Simulation summary

HfPbO3 (R3m, rhombohedral), -1.5% biaxial strain in the (0001) plane by r2SCAN => calculated direct band gap 3.485 eV [expt.: unstrained HfPbO3 (perovskite, Pbam): band gap = 3.4 eV (optical measurement)]
rhombohedral InSe, +2.25% shear strain between [1-100] and [11-20] by GW (G0W0 from r2SCAN) => calculated direct band gap 1.427 eV [expt.: unstrained InSe (rhombohedral, R3m): smallest direct gap = 1.35 eV]
YSF (P-6m2, hexagonal), on the lattice of YSeF by HSE06 => calculated direct band gap 2.869 eV
NaO (P-62m, hexagonal) by HSE06 => calculated direct band gap 4.416 eV
ZnSe (R3m), on the lattice of ZnS by HISS+SOC => calculated direct band gap 3.511 eV [expt.: unstrained ZnSe (F-43m): band gap = 2.82 eV]
WHg3N4 (I-42m, tetragonal) by HSE06 => calculated direct band gap 1.501 eV
AsTeCl (P63mc, hexagonal) by r2SCAN+D3(BJ) => calculated direct band gap 1.319 eV
Mg5Se2Te3 (I-4m2, tetragonal), +0.8% uniaxial strain along [001] by HSE06 => calculated direct band gap 3.016 eV
SnSr2Ba3S6 (C2, monoclinic) by r2SCAN+rVV10+SOC => calculated direct band gap 2.339 eV
Ba3SrO4 (Pm-3m), +1.5% shear strain between [110] and [001] by ωB97X => calculated direct band gap 8.380 eV
marcasite FeS2 (Pnnm) by LDA => calculated direct band gap 1.216 eV
H (I4/mmm, tetragonal), at 3 GPa by r2SCAN+D3(BJ) => calculated direct band gap 8.978 eV [expt.: H2 (solid, P63/mmc) at ambient pressure: band gap = 15.0 eV (solid molecular hydrogen)]
CuYSe2 (C2/m, monoclinic) by HSE06 => calculated direct band gap 2.078 eV
ZnTe (F-43m), +1.5% uniaxial strain along [111] by CAM-B3LYP => calculated direct band gap 4.642 eV [expt.: unstrained ZnTe (sphalerite, F-43m): band gap = 2.25 eV (at Γ)]
CsRbSn2O3 (R-3m), at 4.5 GPa by GW (G0W0 from HSE06) => calculated direct band gap 1.891 eV
InAl3P3As (P3m1), on the lattice of GaAl3P3As by DD-RSH-CAM => calculated direct band gap 2.583 eV
monoclinic HfO2, at 4 GPa by LDA => calculated direct band gap 4.285 eV [expt.: HfO2 (monoclinic, P21/c) at ambient pressure: smallest direct gap = 5.61 eV (powder, 300 K, diffuse reflectance)]
RhLiS2 (R-3m, rhombohedral) by LDA => calculated direct band gap 0.943 eV
LiNa3H4Se4 (P1, triclinic) by LDA => calculated direct band gap 2.397 eV
SnSc2MgO6 (R3, rhombohedral) by SCAN => calculated direct band gap 4.536 eV
Si2Sb2TeSe5 (P1, triclinic), at 1 GPa by rev-vdW-DF2 => calculated direct band gap 0.464 eV
theta-Al2O3 (C2/m), -1% biaxial strain in the (001) plane by CAM-B3LYP => calculated direct band gap 10.49 eV [expt.: unstrained Al2O3 (α (sapphire), R-3c): band gap = 8.8 eV]
Sr4SbTe2Cl (I4/mmm, tetragonal), -1.2% biaxial strain in the (100) plane by HSE06 => calculated direct band gap 1.684 eV
V2SnSrO8 (P-3m1, trigonal), -4.5% biaxial strain in the (11-20) plane by HSE06 => calculated direct band gap 4.988 eV